Computed values

RbLiSe [P4/nmm], carriers: holes by hybrid DFT (HSE06) => minimum vertical separation between the two highest valence bands near the VBM (HSE06) 0.15 eV
Zn$_{7}$AlOF$_{15}$ [Pmm2] by hybrid DFT (HSE06) => computed bandgap 4.6 eV
Y$_{7}$HfW$_{7}$SiO$_{32}$ [P1] by r²SCAN+U (remark: the magnetic order is undecided) => maximum magnetic moment on an individual atom 0.45 μ_B, magnetisation μ$_{0M}$ 0.14 T, energetic preference for ferromagnetism over the lowest-lying alternative ordering 0.0 meV per magnetic atom
Ni2Pd [Fd-3m] by DFT (r2SCAN) => net spin moment 0.5 Bohr magnetons per atom
KPtGa$_{4}$Ge$_{2}$ [P4/mmm], (001) facet by r²SCAN+rVV10 => work function φ 2.5 eV
Ca$_{3}$SbN [Cmcm] by DFT (r2SCAN) => mass density 3.57 g cm⁻³, energy above the convex hull of competing phases 260 meV atom⁻¹, cohesive energy per atom 3.76 eV atom⁻¹, electronic DOS g(E$_{F}$) 0.36 per eV per atom
K$_{2}$PbSnBr$_{2}$Cl$_{4}$ [P1], S replacing Cl (SCl) by the study of a defect (r²SCAN+rVV10, against HSE06's band edges, with one trapped carrier's self-interaction removed) => defect formation energy E$_{f}$ (E$_{F}$ at midgap, most favorable chemical potentials) 0.18 eV
La$_{3}$InGa$_{2}$N$_{6}$ [Cc] by r²SCAN+rVV10 => mass density 6.96 g cm⁻³, cohesive energy per atom 5.17 eV atom⁻¹
Si$_{2}$O$_{3}$Cl$_{2}$ [R-3] by r²SCAN+rVV10 => mass density 2.18 g cm⁻³, energy above the convex hull of competing phases 15 meV atom⁻¹, cohesive energy per atom 5.46 eV atom⁻¹
PtSi2 [Fm-3m] by DFT (PBEsol) => modulus of rigidity (G) 22 GPa, modulus of elasticity 63 GPa
Ag2HgGeTe3Se [Cm] by r²SCAN+rVV10 => mean atomic volume 30 Å3/atom
Li$_{9}$Ta$_{11}$N$_{16}$ [R-3m] by DFT (r2SCAN) => modulus of rigidity (G) 157 GPa, modulus of elasticity 371 GPa
TaVB$_{2}$ [Cmcm] by DFT (r2SCAN) => modulus of rigidity (G) 233 GPa, modulus of elasticity 552 GPa
Li$_{7}$BiS$_{2}$ [Pnma], neutral vacant S site (VS) by r²SCAN+rVV10 => net magnetic moment of the vacancy supercell relative to the pristine supercell 0.00 μ_B
MgTa$_{6}$Se$_{3}$ [I4/mmm] by r²SCAN+rVV10 => computed bandgap 0.0 eV
InAl3P4 [I-42m], Si on P's site by r²SCAN, against HSE06's band edges => donor level below the CBM 2.22 eV, deepest defect level measured from the nearest band edge 0.77 eV, depth of the impurity acceptor level above the top of the valence band 0.77 eV
LaHfN2 [P63/mmc] by DFT (r2SCAN) => mass density 9.80 g cm⁻³, energy above the convex hull of competing phases 159 meV atom⁻¹, cohesive energy per atom 6.59 eV atom⁻¹, electronic DOS g(E$_{F}$) 0.34 per eV per atom
Pb$_{3}$SnTe$_{4}$ [Pmm2] by r²SCAN+rVV10 => ΔH$_{f}$ -0.4 eV atom⁻¹
Nb$_{3}$Ni$_{2}$Si [Fd-3m] by DFT (r2SCAN) => mass density 8.13 g cm⁻³, cohesive energy per atom 5.95 eV atom⁻¹, electronic DOS g(E$_{F}$) 0.717 per eV per atom
C$_{12}$As$_{4}$N$_{12}$BrF$_{31}$ [P1] by HSE06+D3 => computed min. direct gap 4.89 eV, computed energy gap including spin-orbit interaction 4.79 eV, mass density 2.55 g cm⁻³, energy above the convex hull of competing phases 146 meV atom⁻¹
Zr$_{3}$In [Pmma], (001) facet by the study of adsorption in HSE06 (starting from r²SCAN's structures) => HSE06 adsorption energy of H -0.28 eV
PtGe$_{2}$O$_{6}$ [P2$_{1}$/c], (10-1) facet by DFT (r2SCAN) => surface formation energy 1.5 J/m^2
TaNbSi2Sb2 [P4mm] by DFT (r2SCAN) => net spin moment 0.0 Bohr magnetons per atom
Li2TeO4 [C2/c] by r²SCAN+rVV10 => CB to CB+1 separation ΔE at the CBM k-point 1.79 eV, smallest energy separation to the next band among states near the valence band maximum 0.00 eV, hole effective mass in the lightest direction 1.33 m_e, hole effective mass in the heaviest direction 14.58 m_e, energy separation between the VBM and the opposite-spin valence band edge 0.00 eV, vertical energy spacing from the valence band edge to the next band below 0.29 eV
Hf$_{2}$AlN MAX phase [P6$_{3}$/mmc], (10-10) facet by DFT (r2SCAN) => work function φ 3.8 eV
NdSiC6 [P6/mmm] by r²SCAN+rVV10 => ΔH$_{f}$ -0.2 eV atom⁻¹
La$_{2}$Bi$_{9}$SnO$_{2}$Se$_{7}$ [Cm] by DFT (r2SCAN) => mean atomic volume 30 Å3/atom
ZnNiIn4Al4F30 [P-1, No. 2] by r²SCAN+rVV10 => modulus of rigidity (G) 40 GPa, modulus of elasticity 91 GPa
Cu$_{3}$Be$_{2}$Ga$_{3}$Te$_{8}$ [P-4] by r²SCAN+rVV10 => ΔH$_{f}$ -0.3 eV atom⁻¹
phosphorus(V) sulfide (P$_{4}$S$_{10}$) [P-1] by r²SCAN+D4 => net spin moment 0.0 Bohr magnetons per atom
PbTi$_{2}$O$_{6}$ [C2/m] by r²SCAN+U => weight fraction released as O$_{2}$ in the first step 2.7 %
NiAs-type beryllium telluride [P6$_{3}$/mmc] by r²SCAN+rVV10 => compression modulus 71 GPa; vs lab value: BeTe (zinc blende (B3), F-43m): bulk modulus 66.8 GPa (powder, 300 K)